r2SCAN predicts that monoclinic Zn5S4Se (Cm) (remark: without LO-TO splitting) has a highest optical phonon frequency at Γ of 333 1/cm.

LDA predicts that orthorhombic Cu2SiS3 (Cmc21) (ε_biax = +2.25% in the (010) plane, all other strains zero) has a theoretical minimum vertical band gap of 1.161 eV. Measurements on unstrained Cu2SiS3 (Cc) find a band gap of 2.56 eV (powder).

HSE06 gives orthorhombic Hf4AuZn (Cmmm) a near-Fermi-level density of states (DOS, window half-width ≈ 0.2 eV) of 0.408 states/eV per atom.

PBEsol gives monoclinic PtAs2 (C2/c) a Debye characteristic temperature from elastic data of 286.3 K. As measured, PtAs2 (Pa-3) has a Debye temperature of 325 K (approximate).

PBEsol gives NaIn3P2Te2 (P-4m2) a volume per atom of 31 A^3/atom.

PBEsol+D3(BJ) gives Cd2HgSSe2 (P3m1) an enthalpy of formation of -0.4 eV/atom.

HSE06 predicts that orthorhombic B4PAsSb2 (Pmm2) has a theoretical bandgap energy of 0.9 eV.

LDA predicts that trigonal TaMoSi2C4 (P3m1) (at 4 GPa) has a near-Fermi-level density of states (DOS, window half-width ≈ 0.2 eV) of 0.436 states/eV per atom.

HSE06 predicts that Be2ZnCdS4 (Pc) has a density of 3.744 g/cm3, a nearest-neighbor distance averaged over all atoms of 2.190 angstrom, a lattice constant a of 6.071 angstrom, a lattice constant b of 6.351 angstrom, a lattice parameter c of 9.608 angstrom and an interaxial angle β in the conventional cell of 129.1 degrees.

r2SCAN predicts that trigonal BaTiTa2O8 (P-3m1) has a theoretical minimum vertical band gap of 3.472 eV.

r2SCAN gives monoclinic MgZn3Hg2S5Se (Cm) a min. optical phonon freq. at Γ (imag. as negative) of 16.52 1/cm.

MACE-MPA-0 (machine-learned potential) predicts that tetragonal CuPO2 (I-42d) (remark: without LO-TO splitting) has a highest optical phonon frequency at Γ of 385 1/cm.

PBEsol gives rhombohedral Pt3S8 (R-3) a near-Fermi-level density of states (DOS, window half-width ≈ 0.4 eV) of 0.502 states/eV per atom.

SG4 gives monoclinic CuPdIn (C2/m) a volume per atom of 15 A^3/atom.

PBEsol predicts that Cu2CdSiSTe3 (Cm) has a volume per atom of 25 A^3/atom.

AM05 gives tetragonal GeO2 (+1% [001] uniaxial strain) a strain energy Es of 1.140 meV/atom and a uniaxial normal stress (compression negative) of 3.988 GPa.